Within PET-MAD-S 1.6+D3(BJ) (machine-learned potential), NaAu3HfTe4 (No. 215) ((001) plane strained biaxially by +3.6%) is found to have a volume of 31.0 Å³ per atom.

Within EAM (force field), Ti4MoCu3 (No. 123) (-1.6% strain applied along the [100] axis) is found to have a volume of 15.2 Å³ per atom.

Within PET-OMat-S (machine-learned potential), NbZr2TiN2 (Amm2) is found to have a volume of 14.7 Å³ per atom.

Within DFT-HSE06, VSn2 (No. 70) is found to have a volume of 19.8 Å³ per atom. Measurements on it find a volume of 20.24 Å³/atom (diffraction).

LaIrAs (No. 109) (-4.5% strain applied along the [100] axis) was studied in DFT-PBEsol, where its volume equals 21.3 Å³ per atom.

Within DFT (LDA), Ni4SiGe3 (No. 6) ((010) plane strained biaxially by -1.5%) is found to have a volume of 12.2 Å³ per atom.

Cu3Ni3Sn2 (Pm) (+2.4% biaxial strain in the (010) plane) was studied in DFT-PBEsol, where its volume equals 13.4 Å³ per atom.

Within DFT-r2SCAN, Mn2CoPtNi2 (No. 99) (remark: doubtful) is found to have a volume of 12.6 Å³ per atom.

Zr2Mo2C3 (No. 166) was studied in DFT-PBEsol, where its volume equals 12.7 Å³ per atom.

Within DFT-r2SCAN, Mg2WO5 (No. 63) is found to have a volume of 12.0 Å³ per atom.

IrCo4 (I4/m) was studied in DFT-PBEsol, where its volume equals 11.0 Å³ per atom.

Within HSE12, CuAg4 (No. 71) is found to have a volume of 16.7 Å³ per atom.

Within DFT-r2SCAN, ZrNbMn2Ge2 (No. 99) is found to have a volume of 15.7 Å³ per atom.

Within DFT-PBEsol, MgScPdNi (No. 216) is found to have a volume of 15.6 Å³ per atom.

Within DFT-PBEsol, grumiplucite (HgBi2S4) (C2/m) is found to have a volume of 24.8 Å³ per atom. Experiment gives HgBi2S4 (C2/m) a volume of 25.32 Å³/atom (diffraction).

Al3P2As (No. 15) was studied in GFN1-xTB (tight binding), where its volume equals 16.9 Å³ per atom.

Within DFT-r2SCAN, LiAuH2 (No. 166) is found to have a volume of 10.6 Å³ per atom.

Within DFT-PBEsol, Mn2CoPd9 (No. 123) is found to have a volume of 14.1 Å³ per atom.

V5Pd (No. 123) ((001) plane strained biaxially by +1.6%) was studied in MEAM (force field), where its volume equals 14.4 Å³ per atom.

Within DFT (LDA), Li2HgSnS2Se2 (No. 42) is found to have a volume of 23.1 Å³ per atom.

Ba4Ti3Se10 (No. 139) was studied in DFT-PBEsol, where its volume equals 26.1 Å³ per atom.

Within DFT-HSE06, IrRuNi4Al6 (No. 107) is found to have a volume of 12.3 Å³ per atom.

Within EAM (force field), Au9CuAg2 (No. 65) (pressure: 4 GPa) is found to have a volume of 16.1 Å³ per atom.

Within TM, SrMg6Al2 (No. 123) ((001) plane strained biaxially by -0.75%) is found to have a volume of 23.4 Å³ per atom.

Mn2NiZnC (No. 123) (parallel spin alignment) was studied in BEEF-vdW, where its volume equals 11.4 Å³ per atom.

Within DFT-HSE06, Cd5Hg2STe6 (No. 8) ((001) plane strained biaxially by -2.4%) is found to have a volume of 33.1 Å³ per atom.

MoTiSe4 (No. 65) was studied in OFR2, where its volume equals 21.6 Å³ per atom.

21H-SiC (P3m1) (+1% biaxial strain in the (0001) plane) was studied in r2SCAN+D3(BJ), where its volume equals 10.4 Å³ per atom. When unstrained SiC (51-layer polytype, R3m) is measured, the volume is 10.34 Å³/atom (diffraction).

FePt2Ni6 (No. 12) was studied in MACE-MPA-0 (machine-learned potential), where its volume equals 12.3 Å³ per atom.

Within DFT (LDA), InLiO2 (P63/mmc) is found to have a volume of 13.1 Å³ per atom.

Within WC, NaBrF (I4/mmm) is found to have a volume of 18.9 Å³ per atom.

C12H12S4 (No. 14) was studied in rVV10, where its volume equals 10.1 Å³ per atom. Measurements on it find a volume of 10.66 Å³/atom (296 K, diffraction).